{"compound": "Ca2Mg3Pd2", "space_group": "C2/m", "system": "-1% biaxial strain in the (001) plane", "method": "r2SCAN meta-GGA", "volume per atom [Å³ per atom]": 22.6}
{"compound": "ordered Hg0.25Cd0.75Se0.25Te0.75", "space_group": "R3m", "method": "HSE06 hybrid DFT", "volume per atom [Å³ per atom]": 33.8}
{"compound": "Au", "space_group": "Im-3m", "method": "PET-OMAD-S (machine-learned potential)", "volume per atom [Å³ per atom]": 17.0, "experiment": "Au (Fm-3m): volume 16.88 Å³/atom (293 K, diffraction)"}
{"compound": "1T-tin(IV) selenide", "system": "+1.5% uniaxial strain along [11-20]", "method": "DFT-LDA", "volume per atom [Å³ per atom]": 24.8, "experiment": "unstrained SnSe2 (P-3m1): volume 25.64 Å³/atom (diffraction)"}
{"compound": "CGe4Sn", "space_group": "I-4m2", "system": "+0.75% biaxial strain in the (001) plane", "method": "GGA-PBEsol", "volume per atom [Å³ per atom]": 20.6}
{"compound": "HfSe", "space_group": "I41md", "method": "GGA-PBEsol", "volume per atom [Å³ per atom]": 18.8}
{"compound": "cubic dititanium carbide", "method": "GGA-PBEsol", "volume per atom [Å³ per atom]": 13.0}
{"compound": "MgO6Sc2Sn", "space_group": "R3", "method": "rigid-ion Morse (force field)", "volume per atom [Å³ per atom]": 11.6}
{"compound": "Ni4NbV3", "space_group": "I4/mmm", "method": "GGA-PBEsol", "volume per atom [Å³ per atom]": 12.0}
{"compound": "Au4CdSc", "space_group": "F-43m", "method": "HSE06 hybrid DFT", "volume per atom [Å³ per atom]": 19.4}
{"compound": "RbNaZnO2", "space_group": "I4mm", "method": "r²SCAN+D3(BJ)", "volume per atom [Å³ per atom]": 19.3}
{"compound": "niobium diselenide", "space_group": "P63/mmc", "method": "rVV10", "volume per atom [Å³ per atom]": 22.5, "experiment": "NbSe2 (P-6m2): volume 22.24 Å³/atom (diffraction)"}